Computed values

cubic BaZrO3 (space group Pm-3m)
functional: DFT (LDA)
mean atomic volume: 14 Å^3/atom
expt.: volume 14.73 Å³/atom (diffraction)

orthorhombic PbMg2S2Se (space group #36)
functional: DFT-PBEsol
mean atomic volume: 27 Å^3/atom

10H-SiC (space group #156), at 16 GPa
functional: r2SCAN+D4
mean atomic volume: 10 Å^3/atom
expt.: SiC (P3m1) at ambient pressure: volume 10.34 Å³/atom (diffraction)

rhombohedral intermetallic NiPt3 (space group #166)
functional: DFT-r2SCAN
remark: doubtful
mean atomic volume: 14 Å^3/atom

tetragonal intermetallic HfPt2Au (space group #139), +1% biaxial strain in the (001) plane
functional: DFT-r2SCAN
mean atomic volume: 17 Å^3/atom

monoclinic Sc2SeTe (space group #12)
functional: DFT-r2SCAN
mean atomic volume: 23 Å^3/atom

rhombohedral strontium zirconium oxide SrZrO3 (space group #167)
functional: DFT-HSE06
mean atomic volume: 14 Å^3/atom
expt.: SrZrO3 (Pnma): volume 13.79 Å³/atom (diffraction)

Rb2KTcO4 (space group I-4), at 2.5 GPa
functional: optB88-vdW
mean atomic volume: 19 Å^3/atom

body-centered cubic Nb, +2% biaxial strain in the (001) plane
functional: DFT-PBEsol
mean atomic volume: 18 Å^3/atom
expt.: unstrained Nb (Im-3m): volume 17.98 Å³/atom (diffraction)

rock-salt CaO (space group #225)
functional: DFT-PBEsol
mean atomic volume: 14 Å^3/atom
expt.: volume 13.92 Å³/atom (298 K, diffraction)

tetragonal yttrium gold silicide YAu2Si2 (space group #139)
functional: TM
mean atomic volume: 18 Å^3/atom

face-centered cubic Ag, -1.5% biaxial strain in the (111) plane
functional: PET-MAD-S 1.6 (machine-learned potential)
mean atomic volume: 17 Å^3/atom
expt.: unstrained Ag (Fm-3m): volume 17.06 Å³/atom (diffraction)

LiGaS2 (space group I-42d)
functional: WC
mean atomic volume: 20 Å^3/atom
expt.: LiGaS2 (Pna21): volume 20.01 Å³/atom (diffraction)

orthorhombic molybdenum tin antimonide Mo2Sn3Sb (space group #42)
functional: PET-OMat-S (machine-learned potential)
mean atomic volume: 21 Å^3/atom

monoclinic CdSnGeZnO4 (space group #6)
functional: DFT-r2SCAN
mean atomic volume: 15 Å^3/atom

monoclinic strontium oxide SrO2 (space group #15)
functional: DFT-PBEsol
mean atomic volume: 15 Å^3/atom
expt.: SrO2 (I4/mmm): volume 13.76 Å³/atom (diffraction)

orthorhombic Cd2HgS2Te (space group #44)
functional: PET-OMat-S+D3(BJ) (machine-learned potential)
mean atomic volume: 28 Å^3/atom

orthorhombic K4SiGeAs4 (space group #23)
functional: DFT (LDA)
mean atomic volume: 28 Å^3/atom

orthorhombic In2Al2NP3 (space group #25), +3% uniaxial strain along [010]
functional: HISS
mean atomic volume: 20 Å^3/atom

ZrIn3 (space group I4/mmm)
functional: MS-PBEl
mean atomic volume: 22 Å^3/atom

AgGeP (space group R3m)
functional: PET-OMAD-S (machine-learned potential)
mean atomic volume: 18 Å^3/atom

trigonal K3NaMoWO8 (space group #156), -0.5% uniaxial strain along [11-20]
functional: DFT-r2SCAN
mean atomic volume: 17 Å^3/atom

orthorhombic intermetallic ScAgAl (space group #38)
functional: DFT-r2SCAN
mean atomic volume: 19 Å^3/atom

cubic sodium molybdenum gallium fluoride NaMoGa2F6 (space group #225)
functional: r2SCAN+rVV10
mean atomic volume: 15 Å^3/atom